Task: estimate the MACE-MPA-0 (machine-learned potential) result for Co1 Mn3 Sn8 (#89).
Answer: energy of formation -0.02 eV/atom

Task: estimate the DFT (PBEsol) result for Co1 Ni2 Ru3 (#47).
Answer: longitudinal speed of sound in a polycrystal 6.558 km/s, transverse speed of sound in a polycrystal 3.590 km/s and elastic Debye temperature 522.2 K

Q: What does optB88-vdW give for Mg4Rh3Ir (R-3m)?
A: The volume is 15.0 Å³/atom.

Task: estimate the HSE12 result for Pb3 Se8 Te1 (#166).
Answer: computed band gap 0.00 eV

Task: estimate the DFT (PBEsol) result for B1 Ga5 In1 N7 (#160).
Answer: lowest optical phonon at the zone centre (negative if imaginary) 49.67 cm⁻¹

Task: estimate the rVV10 result for Mn1 Se4 Te2 W2 (#156) (remark: not the ground state).
Answer: volume 23.2 Å³/atom

Q: What does DFT-LDA give for wurtzite GaAs (#186) (+3% (11-20) biaxial strain, out-of-plane dimension fixed) (remark: without LO-TO splitting)?
A: The top optical phonon is 254 cm-1.
Experimentally, GaAs (P63mc) has a highest zone-centre phonon of 267 cm⁻¹ (nanostructure, Raman scattering at room temperature).

Task: estimate the DFT (PBEsol) result for Ag1 Hf4 N2 Sn1 (#187).
Answer: elastic constant C33 262.0 GPa, elastic constant C44 79.22 GPa, Poisson's ratio (Hill average) 0.293, longitudinal speed of sound in a polycrystal 4.616 km/s, transverse speed of sound in a polycrystal 2.499 km/s and elastic Debye temperature 329.6 K